Simulation summary

## V-Cr-Ru compound V4CrRu3 (space group P4/mmm, tetragonal)
DFT-PBEsol results
density of electronic states g(E) within roughly 0.2 eV on either side of the Fermi level: 1.052 states/eV per atom

## ordered In0.8Al0.2Sb (space group Cm, monoclinic)
DFT-r2SCAN results
V/N: 34 Å³/atom

## manganese silver indium telluride (MnAgIn2Te4) (space group I-42m, tetragonal), +1.5% isotropic strain within the (001) plane
DFT (LDA) results
density of electronic states g(E) within roughly 0.2 eV on either side of the Fermi level: 0.358 states/eV per atom
degree of spin polarisation around E_F: -66.84 %
largest on-site spin moment: 4.318 μB

## Li6TeO6 (space group R-3, rhombohedral)
B1WC results
V/N: 9 Å³/atom
measured: volume 9.69 Å³/atom (diffraction)

## chromium nickel antimonide (CrNi6Sb) (space group P4/mmm, tetragonal)
DFT-r2SCAN results
net magnetic moment μ: 0.3 μ_B/atom

## Fe2P2O7 (space group C2/m, monoclinic), +1% uniaxial deformation along [010]
MACE-MPA-0 (machine-learned potential) results
remark: doubtful: it relaxed to a cell whose proportions differ from the given one's by over 8%
elastic strain energy: 0.348 meV atom⁻¹
σ_uniaxial (tensile > 0): 0.987 GPa

## InGa6N4As3 (space group R3m), -1% biaxial strain in the (0001) plane
DFT-HSE06 results
computed E_g: 0.0 eV

## rubidium lithium zirconium sulfide (Rb2Li2ZrS4) (space group C2, monoclinic)
mBEEF results
remark: doubtful: it includes the strain energy of another functional's geometry
formation energy from the elements: -1.5 eV/atom

## CsInI3 (space group R-3), +1.5% biaxial strain in the (0001) plane, other dimensions held
DFT-r2SCAN results
elastic strain energy: 2.065 meV atom⁻¹
mean in-plane stress σ_∥ (positive = tensile): 0.491 GPa

## Ge2SiC (space group R-3m, rhombohedral), under 1 GPa pressure
GFN1-xTB (tight binding) results
density of electronic states g(E) within roughly 0.2 eV on either side of the Fermi level: 0.509 states/eV per atom

## Ta-Cr compound Ta5Cr2 (space group R-3m, rhombohedral), +1.5% isotropic strain within the (0001) plane
TPSS results
density of electronic states g(E) within roughly 0.2 eV on either side of the Fermi level: 1.054 states/eV per atom

## Ta-V-Pd compound Ta4VPd (space group Amm2, orthorhombic), +2% uniaxial deformation along [100]
MACE-MPA-0 (machine-learned potential) results
elastic strain energy: 2.374 meV atom⁻¹
σ_uniaxial (tensile > 0): 2.256 GPa

## Nb2Pt2Se5Te3 (space group P3m1, trigonal), in the unit cell of Ti2Pt2Se5Te3
OFR2 results
remark: doubtful: the average over energy may be far from the value at the Fermi level itself, and can even change the other way
density of electronic states g(E) within roughly 0.4 eV on either side of the Fermi level: 0.532 states/eV per atom

## ordered Pd4Se0.5S0.5 (space group P-4, tetragonal)
LAK results
density of electronic states g(E) within roughly 0.2 eV on either side of the Fermi level: 0.477 states/eV per atom

## rubidium zinc iodide (RbZn2I5) (space group C2, monoclinic)
DFT-PBEsol results
m_e*: 0.31 m_e

## HfZr2S5Te (space group P1, triclinic), P1 chemical order, 44% hetero-pairs
HSE06+D3 results
V/N: 25 Å³/atom

## barium vanadium oxide (Ba2VO3) (space group C2/m, monoclinic), in the unit cell of Sr2VO3
PBEsol+DMFT results
largest paramagnetic-state d-shell local moment at long times: 2.868 μB
instantaneous d-shell moment (maximum over sites): 2.978 μB

## MnCo3Pt2Ni2 (space group P-4m2), at 16 GPa
SevenNet-0 (machine-learned potential) results
V/N: 11 Å³/atom

## sodium ruthenium oxide (NaRuO3) (space group P21/m, monoclinic)
SevenNet-0 (machine-learned potential) results
remark: without LO-TO splitting
highest-frequency Γ mode without LO–TO splitting: 819 cm-1

## Co-Ni-Fe compound CoNiFe6 (space group Cmmm, orthorhombic), shear strain of +2.25% between the [010] and [100] directions
DFT-PBEsol results
net magnetic moment μ: 2.1 μ_B/atom

## Sc-Ag-Cu-Al compound Sc4Ag2CuAl (space group R-3m, rhombohedral)
DFT-PBEsol results
frequency of the lowest Γ-point optical mode (negative values denote imaginary frequencies): 62.52 cm-1

## AlB2-type CrB2 (space group P6/mmm)
DFT-r2SCAN results
remark: doubtful
frequency of the lowest Γ-point optical mode (negative values denote imaginary frequencies): 423.3 cm-1

## gallium aluminum nitride (Ga2AlN3) (space group C222, orthorhombic)
DFT-PBEsol results
computed min. direct gap: 2.456 eV
measured: Ga2AlN3 (alloy, P63mc): band gap 4.09 eV (film, photoluminescence peak)

## Cu2GeS3 (space group Cm, monoclinic), Imm2 ordering
vdW-DF-C09 results
remark: doubtful: it includes the strain energy of another functional's geometry
ΔE relative to the Cc configuration: -0.169 meV atom⁻¹

## chromium iridium cobalt silicide (Cr4IrCoSi2) (space group P-4m2, tetragonal)
DFT-r2SCAN results
remark: doubtful
computed E_g: 0.0 eV

## zirconium chromium aluminum nitride (Zr4CrAlN2) (space group P-6m2, hexagonal)
DFT-HSE06 results
remark: doubtful
density of electronic states g(E) within roughly 0.2 eV on either side of the Fermi level: 0.487 states/eV per atom

## In5GaN3Sb3 (space group Pmm2, orthorhombic)
SevenNet-l3i5 (machine-learned potential) results
bulk modulus: 55 GPa

## neptunium palladium silicide (NpPd2Si2) (space group I4/mmm, tetragonal)
DFT-PBEsol results
largest on-site spin moment: 3.551 μB

## barium tungsten oxide (BaW7O9) (space group P4/mmm, tetragonal)
DFT-PBEsol results
density of electronic states g(E) within roughly 0.4 eV on either side of the Fermi level: 0.548 states/eV per atom

## BiSb3P4Se4 (space group P1)
r²SCAN+D3(BJ) results
remark: without LO-TO splitting
highest-frequency Γ mode without LO–TO splitting: 412 cm-1

## zirconium titanium tantalum nitride (ZrTiTa2N4) (space group Pmm2, orthorhombic), +1% isotropic strain within the (001) plane
DFT-r2SCAN results
lattice parameter a: 3.036 Å
length of lattice vector b: 5.516 Å
cell parameter along the c axis: 5.202 Å
crystal density: 10.62 g/cm^3
mean nearest-neighbor separation: 2.192 Å
d_min(Ti–first shell): 2.212 Å

## ZrTi6C2N5 (space group Cm, monoclinic)
SOGGA results
remark: doubtful: it includes the strain energy of another functional's geometry
formation energy from the elements: -1.6 eV/atom